First-principles data

Compound & Space group & System & expt. & Functional & Remark & Result \\
\hline
Br$_6$CaSbTl & P312, no. 149 & - & - & DD-r2SCANH & - & calculated direct band gap 4.235 eV \\
Al$_2$Ga$_2$NP$_3$ & Cm, no. 8 & - & - & WC & - & electron band mass 0.33 m_0 \\
1T-niobium disulfide & - & at 2 GPa & - & r2SCAN+D3(BJ) & - & volumetric strain -4.107 % \\
GaAl2PAs2 & Imm2 & - & - & r2SCAN & - & calculated direct band gap 2.090 eV \\
rutile magnesium fluoride & - & -1% biaxial strain in the (001) plane & unstrained MgF2 (rutile, P42/mnm): highest zone-centre phonon 511.2 cm⁻¹ (single crystal, 300 K, Raman spectroscopy) & PBEsol & without LO-TO splitting & highest optical phonon frequency at Γ 520 cm^-1 \\
Zr3GeO8 & I-42m & at 4.5 GPa & - & HSE12 & - & calculated band gap E$_g$ 6.31 eV \\
Ce$_2$Cl$_5$O$_2$ & Cmmm, no. 65 & - & - & r2SCAN & - & lowest Γ-point phonon frequency excluding acoustic modes (imaginary reported as negative) 43.57 cm^-1 \\
Al$_3$As$_6$BGa$_2$ & Cm, no. 8 & +1.2% biaxial strain in the (010) plane & - & PBEsol & - & electron band mass 0.15 m_0 \\
Fe$_6$GePt & P4/mmm, no. 123 & - & - & PBEsol & - & net magnetic moment μ 1.71 μB per atom \\
CdIr$_2$Sc & Fm-3m, no. 225 & on the lattice of ScIr2In & - & r2SCAN & - & mean nearest-neighbour distance 2.783 Å; average distance from the Cd site to its 8 nearest neighbors 2.783 Å \\
C$_5$N$_4$ & R3c, no. 161 & at 2 GPa & - & HSE06+D3 & - & cell volume per atom 12.9 Å³ per atom \\
Br$_6$Ca$_2$Pb & P-31m, no. 162 & - & - & HSE06+D3 & - & compression modulus 12 GPa \\
CsHSe & P21/m & - & - & vdW-DF2 & - & calculated band gap E$_g$ 2.26 eV \\
AsHSr & R3m, no. 160 & - & - & PET-OMat-S+D3(BJ) (machine-learned potential) & - & cell volume per atom 21.5 Å³ per atom \\
hexagonal Mn5Ge3 & P63/mcm & +1.2% biaxial strain in the (0001) plane & - & PBEsol & - & cell volume per atom 13.3 Å³ per atom \\
At$_2$Hg & I-42d, no. 122 & - & - & LDA & - & lowest Γ-point phonon frequency excluding acoustic modes (imaginary reported as negative) 19.59 cm^-1 \\